When CaSb₂O₆ (calcium metaantimonate) (Fm-3m) is calculated with GGA-PBE, the V/N is 13.4 Å^3/atom. Measurements on CaSb2O6 (P-31m) find a volume of 13.27 Å³/atom (294 K, diffraction).
We ran DFT-LDA on MgGeN₂ (magnesium germanium nitride) (P3m1) (biaxially strained by -0.5% in the (0001) plane) and found that its elastic strain energy is 0.567 meV atom⁻¹ and its mean in-plane stress (negative in compression) is -1.680 GPa.
When hexagonal close-packed tantalum is calculated with GGA-PBE, the density is 16.04 g/cc, the mean nearest-neighbour distance is 2.901 Å, the unit-cell parameter a is 2.901 Å, the cell parameter along the c axis is 5.141 Å and the shortest distance between tantalum and a neighbouring atom is 2.901 Å. Experimentally, Ta (Im-3m) has a density of 16.6 g/cm³ (bulk).
When Li2MnCoP2 (P-4m2) (+1% biaxial strain in the (001) plane) is calculated with MACE-MPA-0 (machine-learned potential) (remark: without LO-TO splitting), the highest Γ-point phonon frequency is 360 cm⁻¹.